{"compound": "In₄SnO₈", "space_group": "C2/m", "method": "DD-RSH-CAM", "computed band gap [eV]": 4.08}
{"compound": "ScPdCu", "space_group": "Cmcm", "method": "N12", "computed band gap [eV]": 0.00}
{"compound": "AgPbSeF", "space_group": "P4/nmm", "system": "-0.5% biaxial strain in the (001) plane", "method": "HISS", "computed band gap [eV]": 2.25}
{"compound": "HfTiGa2", "space_group": "P4/mmm", "method": "PBEsol", "computed band gap [eV]": 0.00}
{"compound": "Ti2Zr2GeSi", "space_group": "P4mm", "method": "HSE06", "computed band gap [eV]": 0.00}
{"compound": "Ga₂PSb", "space_group": "R3m", "system": "under biaxial strain of -1.2% in the (0001) plane", "method": "PBEsol", "computed band gap [eV]": 0.00}
{"compound": "Mo₂RuAl", "space_group": "Immm", "method": "WC", "computed band gap [eV]": 0.00}
{"compound": "Zr2MoAu", "space_group": "P4/mmm", "system": "+0.75% shear strain between [100] and [001]", "method": "PBEsol+DMFT", "computed band gap [eV]": 0.00}
{"compound": "LaAlGe", "space_group": "P-6m2", "method": "HISS", "computed band gap [eV]": 0.00, "lab value": "LaAlGe (body-centred tetragonal, LaPtSi type, I41md): band gap 0 eV (metallic, no gap)"}
{"compound": "NaAgF2", "space_group": "R-3m", "method": "HSE06", "computed band gap [eV]": 3.60}
{"compound": "Hg₄Zn₃Se₂Te₅", "space_group": "R3m", "system": "under biaxial strain of +2.4% in the (11-20) plane", "method": "HSE06", "computed band gap [eV]": 0.00}
{"compound": "BeCd3TeSe3", "space_group": "R3m", "method": "Hartree-Fock+SOC", "computed band gap [eV]": 7.12}
{"compound": "ZrSnO₄", "space_group": "Pc", "method": "DD-r2SCANH", "computed band gap [eV]": 5.72}
{"compound": "Au3Pd", "space_group": "Pmm2", "method": "HSE06", "computed band gap [eV]": 0.00}
{"compound": "Pd₂Zn₃", "space_group": "R-3m", "method": "HSE06", "computed band gap [eV]": 0.00}
{"compound": "LaYMo₂N₆", "space_group": "Pm", "system": "uniaxial [001] strain of +2.4%", "method": "M06-HF", "computed band gap [eV]": 7.81}
{"compound": "Sr₂NiCuSb₂", "space_group": "P-6m2", "system": "under biaxial strain of +1.2% in the (0001) plane", "method": "HISS+SOC", "computed band gap [eV]": 0.00}
{"compound": "SrThF₆", "space_group": "Fm-3m", "method": "PBEsol", "computed band gap [eV]": 6.92}
{"compound": "InSiS₃", "space_group": "P-31m", "method": "HSE06+D3", "computed band gap [eV]": 2.32}
{"compound": "La₃ScS₆", "space_group": "P3m1", "method": "PBEsol", "computed band gap [eV]": 1.79}
{"compound": "BaSr₂W₂O₉", "space_group": "R3m", "method": "M06-SX", "computed band gap [eV]": 4.65}
{"compound": "LiSrCuF₆", "space_group": "P312", "system": "uniaxial [1-100] strain of +0.75%", "method": "r2SCAN+D4", "computed band gap [eV]": 2.11}
{"compound": "YZnPO", "space_group": "P4/nmm", "method": "r2SCAN0", "computed band gap [eV]": 3.01}
{"compound": "Li₄CuNBrCl", "space_group": "Imm2", "method": "GW (G₀W₀@r2SCAN)", "computed band gap [eV]": 2.22}
{"compound": "WPtRu", "space_group": "P4/nmm", "method": "GAM", "computed band gap [eV]": 0.00}
{"compound": "MgHgZn₂TeSe₃", "space_group": "Cm", "method": "PBEsol", "computed band gap [eV]": 0.76}
{"compound": "KIrS₂", "space_group": "R3m", "system": "uniaxial [0001] strain of -1.5%", "method": "evGW@r2SCAN", "computed band gap [eV]": 2.32}
{"compound": "Zn₄Si", "space_group": "I-42m", "system": "fixed Au₄Si cell", "method": "r2SCAN", "computed band gap [eV]": 0.00}
{"compound": "Sr₂SI₂", "space_group": "P-3m1", "method": "rVV10", "computed band gap [eV]": 2.71}
{"compound": "PbCdSe₂", "space_group": "R-3m", "system": "uniaxial [0001] strain of -1%", "method": "r2SCANh", "computed band gap [eV]": 1.11}
{"compound": "AlBP₂", "space_group": "R3m", "system": "[1-100]–[0001] shear strain: +2.4%", "method": "PBEsol", "computed band gap [eV]": 0.22}
{"compound": "Mn₂IrGe", "space_group": "P4/mmm", "method": "HSE06", "computed band gap [eV]": 0.00}